DFT results

triclinic Al2Ga3InN6 [P1] | PET-OMAD-S (machine-learned potential) | longitudinal wave velocity of the polycrystalline aggregate: 7.401 km s⁻¹ | aggregate shear-wave velocity VS: 4.126 km s⁻¹ | Debye temperature ΘD from the average sound velocity: 603.1 K
monoclinic Ca2MgSe3Te3Y3 [Cm] | GGA-PBEsol | longitudinal wave velocity of the polycrystalline aggregate: 4.389 km s⁻¹ | aggregate shear-wave velocity VS: 2.487 km s⁻¹ | Debye temperature ΘD from the average sound velocity: 278.6 K
monoclinic Cd2MgS3SeZn [Cm] | GGA-PBEsol | longitudinal wave velocity of the polycrystalline aggregate: 4.497 km s⁻¹ | aggregate shear-wave velocity VS: 2.142 km s⁻¹ | Debye temperature ΘD from the average sound velocity: 250.3 K
monoclinic Cu4Ga2NiPt5 [C2/m] | GGA-PBEsol | longitudinal wave velocity of the polycrystalline aggregate: 4.580 km s⁻¹ | aggregate shear-wave velocity VS: 2.208 km s⁻¹ | Debye temperature ΘD from the average sound velocity: 312.5 K
cubic CsLiO4S [F-43m] | SevenNet-l3i5 (machine-learned potential) | longitudinal wave velocity of the polycrystalline aggregate: 4.364 km s⁻¹ | aggregate shear-wave velocity VS: 2.411 km s⁻¹ | Debye temperature ΘD from the average sound velocity: 306.9 K
monoclinic Ba3Si16Sr5 [Pm] | GGA-PBEsol | longitudinal wave velocity of the polycrystalline aggregate: 4.176 km s⁻¹ | aggregate shear-wave velocity VS: 2.361 km s⁻¹ | Debye temperature ΘD from the average sound velocity: 263.9 K
RbLiCdSeS [C2221] | GGA-PBEsol | longitudinal wave velocity of the polycrystalline aggregate: 3.147 km s⁻¹ | aggregate shear-wave velocity VS: 1.706 km s⁻¹ | Debye temperature ΘD from the average sound velocity: 194.2 K
Ta5NbSi4 [P4/m] | GGA-PBEsol | longitudinal wave velocity of the polycrystalline aggregate: 5.695 km s⁻¹ | aggregate shear-wave velocity VS: 3.234 km s⁻¹ | Debye temperature ΘD from the average sound velocity: 429.5 K
CsCl-type RuSi [Pm-3m] | PET-OMAD-S (machine-learned potential) | longitudinal wave velocity of the polycrystalline aggregate: 6.784 km s⁻¹ | aggregate shear-wave velocity VS: 3.610 km s⁻¹ | Debye temperature ΘD from the average sound velocity: 520.1 K
rhombohedral Au6Nb2Ta [R-3m] | GGA-PBEsol | longitudinal wave velocity of the polycrystalline aggregate: 4.286 km s⁻¹ | aggregate shear-wave velocity VS: 2.117 km s⁻¹ | Debye temperature ΘD from the average sound velocity: 276.2 K
rhombohedral AlCV2 [R-3m] | GGA-PBEsol | longitudinal wave velocity of the polycrystalline aggregate: 7.481 km s⁻¹ | aggregate shear-wave velocity VS: 3.923 km s⁻¹ | Debye temperature ΘD from the average sound velocity: 571.9 K; vs experimental value: AlCV2 (P63/mmc): longitudinal speed of sound = 7.989 km/s (polycrystal, ultrasonic speeds of sound), transverse speed of sound = 4.91 km/s (by ultrasonic pulse echo, on a polycrystal), Debye temperature = 658 K (polycrystal, calorimetric, low-temperature heat capacity)
Re3Ga [Fm-3m] | PET-OMat-S (machine-learned potential) | longitudinal wave velocity of the polycrystalline aggregate: 4.473 km s⁻¹ | aggregate shear-wave velocity VS: 1.647 km s⁻¹ | Debye temperature ΘD from the average sound velocity: 226.0 K
Nb8TaW3 [C2/m] | r²SCAN | longitudinal wave velocity of the polycrystalline aggregate: 4.621 km s⁻¹ | aggregate shear-wave velocity VS: 1.729 km s⁻¹ | Debye temperature ΘD from the average sound velocity: 225.4 K
cubic Er3InO [Pm-3m] | MACE-MPA-0 (machine-learned potential) | longitudinal wave velocity of the polycrystalline aggregate: 3.909 km s⁻¹ | aggregate shear-wave velocity VS: 2.330 km s⁻¹ | Debye temperature ΘD from the average sound velocity: 274.9 K
cubic CaCdF6Rb2 [Fm-3m] | SevenNet-l3i5+D3(BJ) (machine-learned potential) | longitudinal wave velocity of the polycrystalline aggregate: 4.642 km s⁻¹ | aggregate shear-wave velocity VS: 2.535 km s⁻¹ | Debye temperature ΘD from the average sound velocity: 321.5 K
tetragonal CrMoNi8 [P4/m] | HSE | longitudinal wave velocity of the polycrystalline aggregate: 6.197 km s⁻¹ | aggregate shear-wave velocity VS: 3.099 km s⁻¹ | Debye temperature ΘD from the average sound velocity: 467.6 K